Simulation summary

We ran r²SCAN on CaF2-type UN2 and found that its volume is 12.2 Å³/atom. When it is measured, the volume is 12.40 Å³/atom (diffraction). We ran r²SCAN on CuCo2Te in P-3m1 and found that its volume is 16.9 Å³/atom. We ran r²SCAN on NaV8S10 in Pm and found that its volume is 17.4 Å³/atom. When L12 Pd3La in Pm-3m is calculated with r²SCAN, the volume is 18.6 Å³/atom. When it is measured, the volume is 18.85 Å³/atom (diffraction). We ran r²SCAN on Ni6Sc3Si2 in Im-3m and found that its volume is 13.6 Å³/atom. When NaSr2Ni4Al2Si2 in P4/mmm is calculated with r²SCAN, the volume is 20.2 Å³/atom. When Y4Pt9Al27 in C2/m is calculated with r²SCAN, the volume is 17.3 Å³/atom. We ran r²SCAN on AuPdMo4N2 in P-3m1 and found that its volume is 13.0 Å³/atom. We ran GGA-PBEsol on CdCu2GeO4 in I-42m and found that its volume is 12.6 Å³/atom. We ran r²SCAN on Nb5Si2S4 in I4/mcm and found that its volume is 21.8 Å³/atom. We ran r²SCAN on CuRh3 in I4/mmm and found that its volume is 13.2 Å³/atom. We ran r²SCAN on GaTa in Cmcm and found that its volume is 16.2 Å³/atom. When GaZnMgS3Cl in Pc is calculated with HSE, the volume is 22.1 Å³/atom. When Al2S3 in P321 is calculated with vdW-DF3-opt2, the volume is 20.3 Å³/atom. We ran r2SCAN+rVV10 on Bi3La2Sr in P-3m1 and found that its volume is 37.3 Å³/atom. We ran r2SCAN+rVV10 on Al2GaIr3Na in P4/nmm and found that its volume is 16.0 Å³/atom. We ran r²SCAN on Pd2La2Se in P-3m1 and found that its volume is 27.0 Å³/atom. We ran r²SCAN on Al12O17 in P63mc and found that its volume is 10.7 Å³/atom. We ran HSE on Mo2PtO8 in P-3 and found that its volume is 16.4 Å³/atom. We ran r²SCAN on Al2MgGeP4 in Pmn21 and found that its volume is 21.3 Å³/atom. We ran r²SCAN on Hf2In2N in P-6m2 and found that its volume is 18.8 Å³/atom. We ran r²SCAN on KMgZrF7 in P21/c and found that its volume is 13.6 Å³/atom. When Ti9C6Sb2 in C2/m is calculated with r²SCAN, the volume is 13.6 Å³/atom. We ran r²SCAN on TcVSi4 in P21/m and found that its volume is 13.3 Å³/atom. When CsPt3In4Ga2 in P3m1 is calculated with r2SCAN+rVV10, the volume is 24.4 Å³/atom. We ran r²SCAN on Pa in Fm-3m (no spin) and found that its volume is 25.1 Å³/atom. In the lab, Pa (I4/mmm) shows a volume of 24.94 Å³/atom (diffraction). We ran r2SCAN+rVV10 on GdFeSc30Te16Se32 in Fmm2 and found that its volume is 26.6 Å³/atom. When CuAg2PSe4 in I-4 is calculated with r²SCAN, the volume is 23.3 Å³/atom. When AlSc3O6 in R-3 is calculated with HSE, the volume is 10.9 Å³/atom. We ran r²SCAN on Ni26Pt5AuGe29Si2B in Pm and found that its volume is 13.7 Å³/atom. When Al3Li3K6Sb2As4 in Ibam is calculated with r2SCAN+rVV10, the volume is 26.2 Å³/atom. We ran r2SCAN+rVV10 on Cu2NiMgSb2 in I212121 and found that its volume is 17.6 Å³/atom.